DFT results

r²SCAN predicts that hexagonal Ba3BPO7 in P6_3mc, no. 186 has a volume per atom of 16.2 Å³/atom.
Stillinger-Weber (force field) predicts that monoclinic Cd3STe2 in Cm, no. 8 (at 0.5 GPa) has a volume per atom of 30.4 Å³/atom.
r²SCAN gives rhombohedral ordered ZnSn0.5Ge0.5O3 in R3, no. 146 (+2.25% biaxial strain parallel to (0001)) an electron band mass of 0.22 m0.
Experimentally, MoSe1.5Te0.5 (alloy, P63/mmc) has an optical gap of 1.42 eV (1 layer, photoluminescence peak). HSE06@PBE gives trigonal ordered MoSe1.5Te0.5 in P3m1, no. 156 (uniaxial [0001] strain of +1.5%) a calculated lowest direct band-gap energy E_dir of 1.712 eV.
GGA-PBE gives tetragonal ordered Zr0.5Ti0.5Se2 in P-4m2, no. 115 (remark: doubtful: so small a gap may close between the k-points) a calculated E_gap of 0.03 eV.
GGA-PBEsol predicts that rhombohedral ordered In0.4Ga0.2Al0.4P in R3m, no. 160 has a formation energy per atom of -0.37 eV atom⁻¹.
CHGNet 0.3.0 (machine-learned potential) predicts that Fe5NiO8 in R-3m (-0.75% biaxial strain in the (10-10) plane) (remark: not the ground state) has a volume per atom of 11.0 Å³/atom.
In experiments on unstrained Ag (P63/mmc), the volume is 17.81 Å³/atom (diffraction). EAM (force field) gives hcp Ag in P63/mmc (+1% uniaxial strain along [0001]) a volume per atom of 17.3 Å³/atom.
r²SCAN gives hexagonal W2AlN3 in P-6m2, no. 187 a ρ_calc of 12.29 g/cm3, an average nearest-neighbour interatomic distance of 2.153 Å, an a-axis length of 2.834 Å, a c lattice constant of 8.479 Å and a mean bond length between the Al site and its 6 nearest neighbours of 2.128 Å.
vdW-DF-cx gives rhombohedral ordered MnPS1.5Se1.5 in R3, no. 146 (+0.5% biaxial strain parallel to (0001)) a net magnetic moment μ of 0.00 Bohr magnetons per atom.
GGA-PBEsol gives cubic RbCaBr3 a ρ_calc of 3.408 g/cm3, an average nearest-neighbour interatomic distance of 3.045 Å, an a-axis length of 5.625 Å and a mean bond length between the Ca site and its 6 nearest neighbours of 2.812 Å.
AM05 predicts that MoN in P63/mmc (-3% biaxial strain in the (0001) plane) has a D(E) averaged from about 0.2 eV below to about 0.2 eV above EF of 0.394 states/eV per atom.
In the lab, SnSe (α, Pnma) shows a shear modulus of 16 GPa and a Young's modulus of 39 GPa. r2SCAN+SOC predicts that rocksalt SnSe in Fm-3m, no. 225 has a VRH shear modulus G of 31.99 GPa, a VRH Young's modulus of 80.01 GPa, a C11 of 136.3 GPa, a C12 of 12.05 GPa and a C44 of 19.81 GPa.
r²SCAN predicts that trigonal Ag5CuSn6 in P-3m1, no. 164 (-1.5% biaxial strain parallel to (0001)) has a volume per atom of 21.9 Å³/atom.
GGA-PBEsol gives L21 Ni2MgSn a formation energy per atom of -0.29 eV atom⁻¹.
HSE predicts that trigonal TiSiC2 in P3m1, no. 156 (-0.8% biaxial strain parallel to (11-20)) has a calculated lowest direct band-gap energy E_dir of 1.683 eV.
GGA-PBEsol predicts that rhombohedral ordered CdSn0.5Si0.5O3 in R3, no. 146 (-1.2% biaxial strain parallel to (10-10)) has a ΔE vs. the undeformed cell of 2.824 meV atom⁻¹ and a mean in-plane stress (negative in compression) of -2.993 GPa.
GGA-PBEsol gives orthorhombic Cs2HgS2 in Pbam, no. 55 (-1.2% biaxial strain parallel to (010)) a calculated E_gap of 2.21 eV.
PET-MAD-S 1.6 (machine-learned potential) gives monoclinic La5N4Sb in C2/m, no. 12 a frequency of the lowest Γ-point optical mode (negative values denote imaginary frequencies) of 44.49 cm-1.
GGA-PBEsol gives monoclinic HfGeSi2O8 in C2, no. 5 a mean bond length between the Hf site and its 4 nearest neighbours of 1.928 Å.
GGA-PBE gives cubic VN in Fm-3m, no. 225 (in the unit cell of NbN) (remark: doubtful) a net magnetic moment μ of 0.56 Bohr magnetons per atom.
GGA-PBE predicts that cubic LiZnP in F-43m, no. 216 has a hole effective mass (harmonic mean over directions) of 0.221 m0, a VRH shear modulus G of 51.04 GPa, a VRH Young's modulus of 120.9 GPa, a C11 of 125.4 GPa and a C12 of 32.95 GPa.
LDA gives hexagonal PdBi in P6_3/mmc, no. 194 a D(E) averaged from about 0.2 eV below to about 0.2 eV above EF of 0.464 states/eV per atom and a mean Fermi velocity ⟨vF⟩ of 8.473 10⁵ m/s.
GGA-PBE predicts that hexagonal NbMnFe4 in P-6m2, no. 187 (+3% biaxial strain parallel to (0001)) has a net magnetic moment μ of 1.77 Bohr magnetons per atom.
GGA-PBEsol predicts that hexagonal Au2In in P6_3/mmc, no. 194 has a volume per atom of 18.6 Å³/atom.
Experiment gives Bi2Se3 (R-3m) a band gap of 0.27 eV (tetradymite, 298 K). PBEsol+D3(BJ) predicts that rhombohedral Bi2Se3 in R-3m, no. 166 (remark: doubtful: the gap is so narrow that the bands may be crossed or inverted) has a calculated E_gap of 0.07 eV.
GGA-PBEsol predicts that orthorhombic Mo3ReS8 in Pmm2, no. 25 (remark: doubtful: it includes the strain energy of another functional's geometry) has a formation energy per atom of -0.83 eV atom⁻¹.
GGA-PBE predicts that rhombohedral ordered CdSe0.5Te0.5 in R3m, no. 160 has a calculated E_gap of 0.22 eV.
PBE+D3(BJ) predicts that rhombohedral ScSbSeTe2 in R3m, no. 160 has a volume per atom of 27.7 Å³/atom.
rigid-ion Morse (force field) gives orthorhombic ZrSiO4 in Imm2, no. 44 (under +1.2% shear between [100] and [001]) a ΔE vs. the undeformed cell of 0.166 meV atom⁻¹ and a τ_shear of 0.178 GPa.
r²SCAN predicts that rhombohedral ordered Si0.5Ge0.5 in R-3m, no. 166 (in the unit cell of SiSn) has a D(E) averaged from about 0.2 eV below to about 0.2 eV above EF of 0.017 states/eV per atom, a VRH shear modulus G of 41.33 GPa, a VRH Young's modulus of 74.44 GPa, a C11 of 82.97 GPa, a C12 of -3.59 GPa and a C13 of -9.85 GPa.
PET-OMat-S (machine-learned potential) gives orthorhombic Ag5PdSn2 in Pmm2, no. 25 (remark: without LO-TO splitting) a highest optical phonon frequency at Γ of 150 cm-1.